{"formula": "ZrCo4Sn6", "sg": "I-42m, tetragonal", "xc": "r2SCAN meta-GGA", "resistivity times mean free path along worst axis [×10⁻¹⁶ Ω m²]": 25.3, "spin polarisation of current [%]": -1}
{"formula": "Cr2Co5Ir", "sg": "Amm2, orthorhombic", "xc": "r2SCAN meta-GGA", "volume [Å³/atom]": 12}
{"formula": "UO(P2O7)", "sg": "C2/m, monoclinic", "xc": "r2SCAN+rVV10", "mean Bader charge (U) [e]": 3.17, "mean Bader charge (P) [e]": 3.89, "mean Bader charge (O) [e]": -1.37}
{"formula": "MnFe2InC", "sg": "C2/m, monoclinic", "xc": "r2SCAN meta-GGA", "resistivity times mean free path along worst axis [×10⁻¹⁶ Ω m²]": 24.3}
{"formula": "Nd3TaO7", "sg": "Cmcm, orthorhombic", "xc": "r2SCAN meta-GGA", "volume [Å³/atom]": 14, "measured": "Nd3TaO7 (C2221): volume 14.38 Å³/atom (298 K, diffraction)"}
{"formula": "C34H28CoN4O10", "sg": "P-1", "xc": "r2SCAN+rVV10", "magnetisation [T]": 0.049}
{"formula": "CaPd3B", "sg": "Cmcm, orthorhombic", "xc": "r2SCAN meta-GGA", "nearest neighbours (Pd–B) [Å]": 2.14, "nearest neighbours (Ca–Pd) [Å]": 2.95}
{"formula": "Co2NiPd6", "sg": "C2/m, monoclinic", "xc": "r2SCAN meta-GGA", "nearest neighbours (Ni–Pd) [Å]": 2.57, "nearest neighbours (Co–Pd) [Å]": 2.59}
{"formula": "La3IrIn2", "sg": "Cmmm, orthorhombic", "xc": "r2SCAN meta-GGA", "states at the Fermi level per eV per atom of its element (La 5d)": 1.06, "states at the Fermi level per eV per atom of its element (La 4f)": 0.11, "states at the Fermi level per eV per atom of its element (Ir 5d)": 0.25, "states at the Fermi level per eV per atom of its element (In 5s)": 0.052, "states at the Fermi level per eV per atom of its element (In 5p)": 0.58}
{"formula": "Sr2NiPtN", "sg": "P4/mmm, tetragonal", "xc": "r2SCAN meta-GGA", "colour CIELAB (L*)": 75, "colour CIELAB (a*)": -2, "colour CIELAB (b*)": -1, "colour CIELAB (C*)": 2}
{"formula": "Sc5Co2AgIn2", "sg": "P4/mbm", "xc": "r2SCAN meta-GGA", "net moment [μB/atom]": 0.0}
{"formula": "C5H6O3", "sg": "P212121", "xc": "r2SCAN+rVV10", "mean Bader charge (C) [e]": 0.63, "mean Bader charge (H) [e]": 0.07, "mean Bader charge (O) [e]": -1.19}